r2SCAN meta-GGA run on tetragonal BaAgSbO4 (P-42c, tetragonal) (remark: doubtful) finished: reciprocal of the direction-averaged inverse hole effective mass = 2.471 m₀
r2SCAN meta-GGA run on triclinic CsRbIn2Br4 (P1, triclinic) finished: reciprocal of the direction-averaged inverse hole effective mass = 0.721 m₀, E_rel (reference: C2 ordering, 100% unlike pairs) = -2.929 meV atom⁻¹
r2SCAN meta-GGA run on tetragonal Rb4TaNb3N8 (P-4, tetragonal), using the K4TaNb3N8 cell parameters finished: reciprocal of the direction-averaged inverse hole effective mass = 0.776 m₀, 50th-percentile optical transition energy = 5.620 eV
SCAN+rVV10 run on C2N4O4S3 (C2/c), at 1.5 GPa finished: reciprocal of the direction-averaged inverse hole effective mass = 3.016 m₀
SOGGA11 run on trigonal Na2ThSb2 (P-3m1, trigonal), strained +1.5% in shear between [1-100] and [11-20] (remark: doubtful) finished: reciprocal of the direction-averaged inverse hole effective mass = 0.378 m₀
OFR2 run on tetragonal Lu2SnTe (I-42d, tetragonal) finished: reciprocal of the direction-averaged inverse hole effective mass = 0.523 m₀
r2SCAN meta-GGA run on orthorhombic Ag2SnPbTe4 (Fmm2, orthorhombic) finished: reciprocal of the direction-averaged inverse hole effective mass = 0.488 m₀
r2SCAN meta-GGA run on tetragonal Mg2SnGeP4 (I-4, tetragonal) finished: reciprocal of the direction-averaged inverse hole effective mass = 0.337 m₀, Hill-averaged shear modulus GH = 32.52 GPa, polycrystalline Young's modulus (Hill) = 84.06 GPa, second-order elastic constant C11 = 99.62 GPa, second-order elastic constant C12 = 50.42 GPa
DFT (PBEsol) run on monoclinic NaLa2TlS4 (P2/m, monoclinic) finished: reciprocal of the direction-averaged inverse hole effective mass = 0.386 m₀
r2SCAN meta-GGA run on α-cristobalite germanium oxide, ε_biax = +1.6% in the (100) plane finished: reciprocal of the direction-averaged inverse hole effective mass = 2.783 m₀, ΔE vs. the undeformed cell = 0.667 meV atom⁻¹, ⟨σ∥⟩ (tension positive) = 0.762 GPa
AK13 run on rhombohedral Sc6WO12 (R-3, rhombohedral), at a pressure of 4.5 GPa finished: reciprocal of the direction-averaged inverse hole effective mass = 1.420 m₀
DFT-LDA run on monoclinic C6H6INO (P2_1, monoclinic) finished: reciprocal of the direction-averaged inverse hole effective mass = 1.488 m₀
r2SCAN meta-GGA run on modified spinel zinc orthosilicate, ε_biax = -3.6% in the (100) plane finished: reciprocal of the direction-averaged inverse hole effective mass = 1.206 m₀, ΔE vs. the undeformed cell = 27.71 meV atom⁻¹, ⟨σ∥⟩ (tension positive) = -12.72 GPa
HSE06 hybrid DFT run on rhombohedral LiCoC2O6 (R-3, rhombohedral) (remark: doubtful) finished: reciprocal of the direction-averaged inverse hole effective mass = 2.110 m₀
r2SCAN meta-GGA run on tetragonal gallium sesquisulfide (I4_1md, tetragonal), +1% uniaxial strain parallel to [001] finished: reciprocal of the direction-averaged inverse hole effective mass = 0.679 m₀, ΔE vs. the undeformed cell = 0.309 meV atom⁻¹, uniaxial tensile stress (negative in compression) = 0.532 GPa
r2SCAN+D3(BJ) run on hexagonal molybdenum(IV) selenide (P-6m2, hexagonal), at a pressure of 1 GPa finished: reciprocal of the direction-averaged inverse hole effective mass = 0.965 m₀; vs observed: MoSe2 (phase not stated): hole mass = 0.67 m_e (monolayer, spin-resolved, lighter of two spin-split valence bands)
rev-vdW-DF2 run on orthorhombic zirconium trisulphide (Cmcm, orthorhombic), at a pressure of 4.5 GPa (remark: doubtful) finished: reciprocal of the direction-averaged inverse hole effective mass = 1.358 m₀; vs observed: ZrS3 (P21/m) at ambient pressure: hole mass = 0.87 m_e (along b, nano-ARPES)
r2SCAN meta-GGA run on fergusonite gadolinium orthoniobate, +2% uniaxial strain parallel to [010] finished: reciprocal of the direction-averaged inverse hole effective mass = 1.660 m₀, maximum local spin moment = 6.934 Bohr magnetons, ΔE vs. the undeformed cell = 2.746 meV atom⁻¹, uniaxial tensile stress (negative in compression) = 3.420 GPa
rVV10 run on triclinic C4H9NO2Se (P-1, triclinic), at a pressure of 1.5 GPa (remark: doubtful: the cell isn't fully relaxed) finished: reciprocal of the direction-averaged inverse hole effective mass = 2.149 m₀
DFT-LDA run on monoclinic C6Cl4S6Ru2 (C2/m, monoclinic), at a pressure of 2 GPa finished: reciprocal of the direction-averaged inverse hole effective mass = 1.050 m₀
DFT (PBEsol) run on Cs5AuO2Te (P4/mmm), +1.5% uniaxial strain along [001] (remark: doubtful) finished: reciprocal of the direction-averaged inverse hole effective mass = 1.694 m₀
LMBJ run on SnZrO3 (Amm2), +1% biaxial strain in the (010) plane, other dimensions held finished: reciprocal of the direction-averaged inverse hole effective mass = 0.713 m₀
r2SCAN meta-GGA run on Mg3Hg4STe6 (R3m) finished: reciprocal of the direction-averaged inverse hole effective mass = 0.140 m₀
TM run on Al6Te2Se3S (P3m1), +1% biaxial strain in the (0001) plane finished: reciprocal of the direction-averaged inverse hole effective mass = 0.359 m₀
r2SCAN+D3(BJ) run on trigonal ZrN2O6F2 (P-3m1, trigonal) (remark: doubtful) finished: reciprocal of the direction-averaged inverse hole effective mass = 2.528 m₀
mBJ run on monoclinic In4SiO8 (C2/m, monoclinic), at a pressure of 16 GPa (remark: doubtful) finished: reciprocal of the direction-averaged inverse hole effective mass = 5.744 m₀
r2SCAN+D3(BJ)+SOC run on monoclinic S2As2O9 (P2_1/c, monoclinic), at a pressure of 1.5 GPa finished: reciprocal of the direction-averaged inverse hole effective mass = 2.175 m₀
SCAN run on orthorhombic Nb2MoO8 (Cmm2, orthorhombic) finished: reciprocal of the direction-averaged inverse hole effective mass = 2.242 m₀
r2SCAN meta-GGA run on AuSb3O6 (P2/m), at 15 GPa finished: reciprocal of the direction-averaged inverse hole effective mass = 1.541 m₀
r2SCAN+D3(BJ) run on C18H14O2Se2 (P-1), +1.5% biaxial strain in the (001) plane finished: reciprocal of the direction-averaged inverse hole effective mass = 1.290 m₀, ΔE vs. the undeformed cell = 0.234 meV atom⁻¹, ⟨σ∥⟩ (tension positive) = 0.232 GPa
mTASK run on tetragonal In2CrO6 (I-42m, tetragonal) finished: reciprocal of the direction-averaged inverse hole effective mass = 1.503 m₀
r2SCAN meta-GGA run on rhombohedral Pb3HgS3Se (R3m, rhombohedral) finished: reciprocal of the direction-averaged inverse hole effective mass = 0.580 m₀